{"formula": "TeO2", "sg": "C2", "measured": "TeO2 (P41212): formation enthalpy -78 kcal/mol (298 K)", "xc": "r²SCAN", "remark": "doubtful: it relaxed to a cell whose proportions differ from the given one's by over 8%", "formation energy from the elements [eV per atom]": -1.02}
{"formula": "Pt-Au-Al compound Pt3AuAl8", "sg": "Pm-3m", "xc": "EAM (force field)", "lowest q = 0 optical phonon frequency ν_opt (minus sign if imaginary) [1/cm]": -46.83}
{"formula": "magnesium niobium oxide (Mg2Nb2O7)", "sg": "C2/m", "xc": "r²SCAN", "directionally averaged hole effective mass (harmonic mean) [m_0]": 1.514}
{"formula": "BaSr3Co2Pd2N2", "sg": "Fmmm", "xc": "r²SCAN+SOC", "mean atomic volume [Å^3/atom]": 20.8}
{"formula": "Ti4Bi2Sb5As", "sg": "Amm2", "case": "-1.2% biaxial strain parallel to (010)", "xc": "PBEsol", "remark": "without LO-TO splitting", "highest-frequency Γ mode without LO–TO splitting [1/cm]": 292}
{"formula": "Ca2Sc2Si2O", "sg": "I4/mmm", "xc": "sX-LDA", "calculated E_gap [eV]": 0.00}
{"formula": "Mg3Hg4S5Se2", "sg": "R3m", "xc": "r²SCAN", "average electron effective mass [m_0]": 0.10}
{"formula": "Mg3BN3", "sg": "P4/mmm", "case": "+1.2% uniaxial strain along [110]", "measured": "unstrained Mg3BN3 (P63/mmc): volume 12.46 Å³/atom (diffraction)", "xc": "rSCAN", "mean atomic volume [Å^3/atom]": 10.6}
{"formula": "MgZnPbSnTe4", "sg": "P2/m", "xc": "SevenNet-l3i5 (machine-learned potential)", "remark": "without LO-TO splitting", "highest-frequency Γ mode without LO–TO splitting [1/cm]": 168}
{"formula": "tin silicide (Sn3Si)", "sg": "Pmma", "xc": "PBEsol", "remark": "without LO-TO splitting", "highest-frequency Γ mode without LO–TO splitting [1/cm]": 318}
{"formula": "AuAsTe4", "sg": "C2/m", "case": "at 3 GPa", "xc": "PET-OMat-S (machine-learned potential)", "lowest q = 0 optical phonon frequency ν_opt (minus sign if imaginary) [1/cm]": 45.25}
{"formula": "barium palladium telluride (BaPdTe)", "sg": "Cmcm", "xc": "PBEsol", "mean atomic volume [Å^3/atom]": 28.1}
{"formula": "CN", "sg": "Pnnm", "case": "-1% uniaxial strain along [010]", "measured": "unstrained CN (Pbca): highest zone-centre phonon 2340 cm⁻¹ (20 K, Raman spectroscopy)", "xc": "r²SCAN", "remark": "without LO-TO splitting", "highest-frequency Γ mode without LO–TO splitting [1/cm]": 1357}
{"formula": "lead germanide (Pb2Ge3)", "sg": "R3m", "xc": "PET-OMAD-S (machine-learned potential)", "compression modulus [GPa]": 43}
{"formula": "magnesium lithium indium selenide (Mg2LiInSe4)", "sg": "Cm", "xc": "SG4", "mean atomic volume [Å^3/atom]": 25.9}
{"formula": "lithium calcium iodide (Li2CaI4)", "sg": "C2/m", "xc": "r²SCAN", "average distance from the I site to its first coordination shell [angstrom]": 2.864}
{"formula": "HfScB4", "sg": "P6/mmm", "case": "2 + 2 superlattice", "xc": "r²SCAN+rVV10", "formation energy from the elements [eV per atom]": -1.02}
{"formula": "yttrium osmium germanide (YOsGe3)", "sg": "I4mm", "xc": "r²SCAN", "mean atomic volume [Å^3/atom]": 19.2}
{"formula": "CaAsH", "sg": "P21/m", "xc": "MGGAC", "directionally averaged hole effective mass (harmonic mean) [m_0]": 0.335}
{"formula": "Ga8NP7", "sg": "P-4m2", "xc": "r²SCAN", "calculated minimum direct band gap [eV]": 0.968}
{"formula": "magnesium strontium sulfide (Mg2SrS3)", "sg": "P-3m1", "xc": "MACE-MPA-0 (machine-learned potential)", "mean atomic volume [Å^3/atom]": 20.9}
{"formula": "CsKLuInCl6", "sg": "R3", "xc": "r²SCAN", "remark": "without LO-TO splitting", "highest-frequency Γ mode without LO–TO splitting [1/cm]": 273}
{"formula": "francium lutetium sulfide (FrLuS2)", "sg": "P6_3/mmc", "xc": "PBEsol", "static k value": 13.3}
{"formula": "Sn6Si3Ge", "sg": "R3m", "case": "at 6 GPa", "xc": "r²SCAN", "calculated E_gap [eV]": 0.00}
{"formula": "V4AuC2P", "sg": "P-6m2", "xc": "PBEsol", "mean atomic volume [Å^3/atom]": 11.5}
{"formula": "platinum nickel telluride (PtNiTe4)", "sg": "P2/m", "xc": "r²SCAN+D3(BJ)", "lowest q = 0 optical phonon frequency ν_opt (minus sign if imaginary) [1/cm]": 73.84}
{"formula": "lanthanum iridium arsenide (LaIrAs)", "sg": "I4_1md", "case": "+1% biaxial strain parallel to (100)", "xc": "MN15-L", "electronic DOS in a window of about ±0.2 eV centered on the Fermi energy [states/eV per atom]": 0.509}
{"formula": "magnesium zirconium oxide (MgZr2O5)", "sg": "Cmcm", "xc": "LDA", "mean atomic volume [Å^3/atom]": 13.1}
{"formula": "Ti-Zn compound TiZn", "sg": "P4/nmm", "case": "cell parameters taken from TiAg", "xc": "HSE06", "electronic DOS in a window of about ±0.2 eV centered on the Fermi energy [states/eV per atom]": 0.690}
{"formula": "CaScSb", "sg": "P4/nmm", "xc": "PET-OMat-S (machine-learned potential)", "C44 [GPa]": 28.26, "Voigt-Reuss-Hill Poisson ratio ν_VRH": 0.239, "polycrystalline longitudinal sound velocity [km/s]": 4.464, "vt (polycrystal) [km/s]": 2.615, "Debye temperature from elastic constants [K]": 285.5}
{"formula": "Ni-Mn compound NiMn", "sg": "R-3m", "xc": "PBEsol+DMFT", "max. long-lived d moment (PM state) [μB]": 3.220, "maximum short-time (τ = 0) d-shell moment [μB]": 3.464}
{"formula": "Au-Ag-Al compound Au2AgAl", "sg": "P4/mmm", "xc": "SevenNet-l3i5 (machine-learned potential)", "remark": "doubtful: it relaxed to a cell whose proportions differ from the given one's by over 8%", "lowest q = 0 optical phonon frequency ν_opt (minus sign if imaginary) [1/cm]": 47.03}